{"compound": "triclinic Nb2MoO8", "space_group": "No. 1", "method": "DFT-HSE06", "theoretical smallest direct band-gap energy E_g,dir [eV]": 3.98, "theoretical electronic band gap E_g with SOC included [eV]": 3.47, "D_calc [g/cm3]": 4.43, "signed distance to the hull of all other phases (positive above) [meV atom⁻¹]": 10}
{"compound": "orthorhombic AlCrS3", "space_group": "No. 36", "method": "DFT-HSE06", "theoretical smallest direct band-gap energy E_g,dir [eV]": 2.45}
{"compound": "monoclinic ZrO2 (zirconia)", "space_group": "No. 11", "method": "DFT-HSE06", "theoretical smallest direct band-gap energy E_g,dir [eV]": 5.71, "experimental value": "ZrO2 (monoclinic, P21/c): smallest direct gap 5.3 eV (electron energy loss spectroscopy)"}
{"compound": "tetragonal In2GaAlAs4", "space_group": "No. 82", "method": "DFT-HSE06", "theoretical smallest direct band-gap energy E_g,dir [eV]": 1.17, "theoretical electronic band gap E_g with SOC included [eV]": 1.05, "D_calc [g/cm3]": 5.10, "signed distance to the hull of all other phases (positive above) [meV atom⁻¹]": 7}
{"compound": "orthorhombic CsCu2VSe4", "space_group": "No. 28", "method": "DFT-r2SCAN", "theoretical smallest direct band-gap energy E_g,dir [eV]": 1.24}
{"compound": "trigonal BaCd3S4", "space_group": "No. 152", "method": "DFT-HSE06", "theoretical smallest direct band-gap energy E_g,dir [eV]": 2.50, "theoretical electronic band gap E_g with SOC included [eV]": 2.48}
{"compound": "tetragonal Hf2Pt2SnGe", "space_group": "No. 115", "method": "DFT-HSE06", "theoretical smallest direct band-gap energy E_g,dir [eV]": 1.35, "theoretical electronic band gap E_g with SOC included [eV]": 1.23}
{"compound": "rhombohedral NaCa3TaO6", "space_group": "No. 167", "method": "DFT-HSE06", "theoretical smallest direct band-gap energy E_g,dir [eV]": 5.70}
{"compound": "triclinic ordered In0.5Ga1.5O3", "space_group": "No. 2", "method": "DFT-HSE06", "theoretical smallest direct band-gap energy E_g,dir [eV]": 3.78, "theoretical electronic band gap E_g with SOC included [eV]": 3.76, "D_calc [g/cm3]": 6.12, "signed distance to the hull of all other phases (positive above) [meV atom⁻¹]": 12, "experimental value": "In0.5Ga1.5O3 (alloy, monoclinic beta-Ga2O3 type (dominant), C2/m): band gap 4.55 eV (film)"}
{"compound": "monoclinic Rb2KZr2I7", "space_group": "No. 15", "method": "DFT-HSE06", "theoretical smallest direct band-gap energy E_g,dir [eV]": 1.03}
{"compound": "InSiO3", "space_group": "C2/c", "method": "DFT-HSE06", "theoretical smallest direct band-gap energy E_g,dir [eV]": 3.63}
{"compound": "trigonal Li3LaSb2", "space_group": "No. 164", "method": "DFT-HSE06", "theoretical smallest direct band-gap energy E_g,dir [eV]": 1.15, "theoretical electronic band gap E_g with SOC included [eV]": 0.26}